{"formula": "W2TaMo3", "sg": "No. 99", "xc": "LDA", "energy of formation [eV per atom]": -0.08}
{"formula": "Ta4TiCN4", "sg": "P3m1", "xc": "PBEsol", "remark": "without LO-TO splitting", "top optical phonon [cm⁻¹]": 673}
{"formula": "CdZn4S2Se3", "sg": "No. 160", "xc": "r2SCAN", "theoretical band gap [eV]": 1.79}
{"formula": "GeSn", "sg": "Pmna", "case": "on the lattice of SiSn", "xc": "HSE06", "theoretical band gap [eV]": 0.00}
{"formula": "OsTlCl6", "sg": "No. 166", "xc": "r2SCAN", "volume [Å³ per atom]": 27.3}
{"formula": "Hf3CN2", "sg": "I4/mmm", "xc": "LDA", "volume [Å³ per atom]": 11.3}
{"formula": "Cu4Zn2SiGeS8", "sg": "No. 6", "xc": "HISS", "theoretical smallest direct gap [eV]": 2.798, "hole mass (harmonic mean over directions) [m_e]": 0.674}
{"formula": "Sc3InY2N6", "sg": "No. 156", "xc": "PBEsol", "hole mass (harmonic mean over directions) [m_e]": 0.558, "shear modulus (Hill average) [GPa]": 123.7, "Young's modulus (Hill average) [GPa]": 304.9, "elastic constant C11 [GPa]": 369.2, "elastic constant C12 [GPa]": 107.1}
{"formula": "Ta8MnMo", "sg": "No. 2", "case": "at 7.5 GPa", "xc": "MACE-MPA-0 (machine-learned potential)", "lowest optical phonon at the zone centre (negative if imaginary) [cm⁻¹]": 105.0}
{"formula": "Mo3S3Se2Te", "sg": "No. 156", "xc": "rVV10", "lowest optical phonon at the zone centre (negative if imaginary) [cm⁻¹]": 20.10}
{"formula": "Zr4Mo4Al3Ga", "sg": "No. 38", "case": "ε_biax = +2.4% in the (001) plane", "xc": "r2SCAN", "density of states within about 0.4 eV of the Fermi level [states/eV per atom]": 0.522, "mean in-plane stress, positive in tension [GPa]": 6.808}
{"formula": "ordered Hf2In0.5Al0.5", "sg": "No. 187", "xc": "HSE06", "lowest optical phonon at the zone centre (negative if imaginary) [cm⁻¹]": 64.46}
{"formula": "cubic SnTe", "xc": "LAK", "volume [Å³ per atom]": 34.9, "measured": "volume 31.45 Å³/atom (diffraction)"}
{"formula": "LaNiO3", "sg": "No. 167", "xc": "r2SCAN", "remark": "doubtful", "volume [Å³ per atom]": 11.3, "measured": "volume 11.25 Å³/atom (diffraction)"}
{"formula": "Ba3Lu4O9", "sg": "No. 155", "xc": "HISS+SOC", "theoretical band gap [eV]": 5.44, "measured": "Ba3Lu4O9 (R3): band gap 5.64 eV (powder, diffuse reflectance)"}
{"formula": "ordered Sn0.25Ge0.75S2", "sg": "No. 81", "case": "in the SnGe3Se8 lattice", "xc": "HSE06", "theoretical smallest direct gap [eV]": 3.382}
{"formula": "LiSrCuF6", "sg": "No. 149", "case": "uniaxial strain ε = +1.5% along [1-100]", "xc": "r2SCAN+D4", "largest spin moment on one atom [μB]": 1.238, "energy relative to the unstrained cell [meV/atom]": 0.494, "uniaxial stress, positive in tension [GPa]": 0.814}
{"formula": "ZnSc2SnN4", "sg": "No. 82", "xc": "PET-MAD-S 1.6 (machine-learned potential)", "energy of formation [eV per atom]": -1.00}
{"formula": "K3Mg2F7", "sg": "No. 139", "xc": "r2SCAN", "hole mass (harmonic mean over directions) [m_e]": 3.546}
{"formula": "SrCaNI", "sg": "No. 164", "case": "ε_biax = -0.5% in the (0001) plane", "xc": "PBEsol", "remark": "without LO-TO splitting", "top optical phonon [cm⁻¹]": 443}
{"formula": "Zn2As2O7", "sg": "No. 15", "xc": "r2SCAN+rVV10", "energy of formation [eV per atom]": -1.52}
{"formula": "Ta3Mo5", "sg": "P4/mmm", "xc": "mBEEF", "density of states within about 0.2 eV of the Fermi level [states/eV per atom]": 0.446}
{"formula": "KAgZnSeS", "sg": "P-1", "xc": "r2SCAN", "hole mass (harmonic mean over directions) [m_e]": 0.616}
{"formula": "ordered Si0.25Ge0.75", "sg": "No. 160", "case": "ε_biax = +3% in the (0001) plane", "xc": "r2SCAN", "strain normal to the (0001) plane [%]": -0.939}
{"formula": "CsRbK2I4", "sg": "No. 10", "xc": "HSE06", "transverse speed of sound in a polycrystal [km/s]": 1.252, "elastic Debye temperature [K]": 112.3}
{"formula": "KBe4As3", "sg": "No. 123", "xc": "GAM", "remark": "without LO-TO splitting", "top optical phonon [cm⁻¹]": 552}
{"formula": "Hf2IrPd", "sg": "No. 139", "xc": "HSE06", "energy of formation [eV per atom]": -0.91}
{"formula": "LaTi2Si2N", "sg": "No. 139", "xc": "HSE06", "bulk modulus [GPa]": 119}
{"formula": "ZrCu2Ga", "sg": "No. 225", "case": "uniaxial strain ε = -0.75% along [111]", "xc": "SevenNet-0 (machine-learned potential)", "lowest optical phonon at the zone centre (negative if imaginary) [cm⁻¹]": 104.5}
{"formula": "RhPd5", "sg": "P4/mmm", "case": "-2% biaxial strain in the (100) plane", "xc": "r2SCAN+D3(BJ)-ATM", "density of states within about 0.2 eV of the Fermi level [states/eV per atom]": 1.820, "energy relative to the unstrained cell [meV/atom]": 10.11, "mean in-plane stress, positive in tension [GPa]": -5.457}
{"formula": "Bi2Ir", "sg": "No. 225", "xc": "HSE06", "theoretical band gap [eV]": 0.00, "measured": "Bi2Ir (phase not stated): band gap 0 eV (a metal, no gap)"}
{"formula": "Heusler Co2MnGa", "sg": "Fm-3m", "case": "+2% biaxial strain in the (111) plane", "xc": "PBEsol", "volume [Å³ per atom]": 11.5}